According to non-SCC DFTB+LJ (tight binding), C₄₀H₆₀N₂O₆ (space group P-1, #2) has a calculated smallest direct gap of 1.416 eV. Measurements on C40H60N2O6 (P-1) find an optical gap of 1.91 eV (film, optical absorption).